strontium magnesium arsenide (SrMg5As4) [#164] by B3PW91 => calculated band-gap energy 2.10 eV
barium cadmium oxide (Ba2CdO3) [#164] by DFT-HSE06 => calculated band-gap energy 3.03 eV
Na2KPOS3 [#8], under an applied pressure of 1.5 GPa by DFT-HSE06 => calculated band-gap energy 4.35 eV
LZC [#148] by DFT-r2SCAN => calculated band-gap energy 4.10 eV
rubidium cadmium thallium chloride (RbCdTlCl6) [#149], lattice parameters set to CsCdTlCl6 values by GW (G0W0 from HSE06) => calculated band-gap energy 5.30 eV
Li2O [Pnma] by DD-r²SCANH => calculated band-gap energy 9.44 eV [measured: Li2O (Fm-3m): band gap = 8.0 eV]
dimolybdenum nitride [#58] by OFR2 => calculated band-gap energy 0.00 eV [measured: Mo2N (phase not stated): band gap = 0 eV (a metal, no gap)]
V8Rh [I4/mmm], +2.4% uniaxial strain along [001], other dimensions held by r²SCAN+SOC => calculated band-gap energy 0.00 eV
LiO [P-6m2], +4.5% shear strain between [0001] and [11-20] by r²SCAN0 => calculated band-gap energy 5.30 eV [measured: unstrained LiO (P63/mmc): optical gap = 3.0 eV (powder, 295 K, UV/Vis diffuse reflectance)]
cadmium bismuth phosphide (CdBiP) [#24] by vdW-DF3-opt2 => calculated band-gap energy 0.00 eV
Ba2ZnO3 [Pnma] by DFT (LDA) => calculated band-gap energy 2.41 eV
BaCaZn2Sn2 intermetallic [#164] by DFT-HSE06 => calculated band-gap energy 0.00 eV